Simulation summary

With DFT-r2SCAN, we obtain for a (010)-oriented surface of Al3As2Sb [Pmn21, #31] (12.4 Å film) an E_surf of 0.66 J/m^2.
Experimentally, O2Ti (anatase, I41/amd) has an electron affinity of 3.9 eV. Calculations on a (101)-oriented surface of anatase O2Ti [I41/amd, #141] (14.0 Å film) with DFT-PBEsol yield an electron affinity (EA) of 5.08 eV.
With DFT-r2SCAN, we obtain for Sn substituting for Al in AlGa2Sb3 [P31m, #157] (1 in 6) a lattice parameter along the a axis of 7.564 Å, a unit-cell edge length c of 7.163 Å, an average nearest-neighbor distance at the 4-coordinate dopant site of 2.846 Å and a ΔV/V (per-atom volumes) of 1.845 %.
With r2SCAN+rVV10, we obtain for NbSn4S6Se4 [P3m1] an electronic DOS in a window of about ±0.4 eV centered on the Fermi energy of 0.167 states/eV per atom.
With PBEsol+DMFT, we obtain for a film with its surfaces parallel to the (001) planes of Fe4Sn6Y (about 9 Å thick (on the ordered crystal's own axes), with Ge for the outermost Sn) a maximum dynamically screened moment of a d shell in the paramagnetic state of 1.215 Bohr magnetons, a largest equal-time local magnetic moment of any d shell of 2.055 Bohr magnetons and an effective mass enhancement of 2.951.
Calculations on Ga3NiSi2Y3 [P31m, #157] with r2SCAN+rVV10 yield an electronic DOS in a window of about ±0.4 eV centered on the Fermi energy of 0.411 states/eV per atom.
Calculations on Cl substituting for Br in Br2Se2Zr [C2/m, #12] (1 in 12) with HSE06+D3 yield a lattice parameter along the a axis of 6.753 Å, a unit-cell parameter b of 12.42 Å, a unit-cell edge length c of 7.190 Å, an average nearest-neighbor distance at the 2-coordinate dopant site of 2.617 Å and a ΔV/V (per-atom volumes) of -0.739 %.
With DFT-HSE06, we obtain for the neutral Na vacancy in F6FeK2Na [Fm-3m, #225] (40-atom cell) (remark: doubtful: the run may have ended in a false, metastable or unconverged electronic or spin state) a calculated largest energy gap near the Fermi level of 3.038 eV, a calculated occupied-unoccupied gap of 3.038 eV, a total spin magnetic moment of the cell of 5 Bohr magnetons and a maximum local spin moment of 1.197 Bohr magnetons.
When undoped Zn3V2O8 (Cmce) is measured, the band gap is 2.96 eV (powder, UV-vis absorption edge with integrating sphere). With DD-r2SCANH, we obtain for W substituting for Zn (site 2 of 2) in Zn3V2O8 [Cmce] (1 in 6) a calculated largest energy gap near the Fermi level of 1.609 eV, a calculated occupied-unoccupied gap of 1.155 eV, a total spin magnetic moment of the cell of 4 Bohr magnetons and a maximum local spin moment of 0.861 Bohr magnetons.
With DFT-PBEsol, we obtain for AlGa2InN2P2 [Pm, #6] an energy relative to the composition-weighted average of Ga3AlN2P2 and In3AlN2P2 in their R3m forms of -34.71 meV per atom.
Calculations on Ir substituting for Ru (site 1 of 2) in Hf5Ru3 [P4/mmm] (1 in 12) with DFT-r2SCAN yield an electronic DOS in a window of about ±0.4 eV centered on the Fermi energy of 0.663 states/eV per atom.
With MACE-MPA-0+D3(BJ) (machine-learned potential), we obtain for Ba2OS3Sr2 [I4/mmm, #139] a bulk elastic modulus of 45 GPa.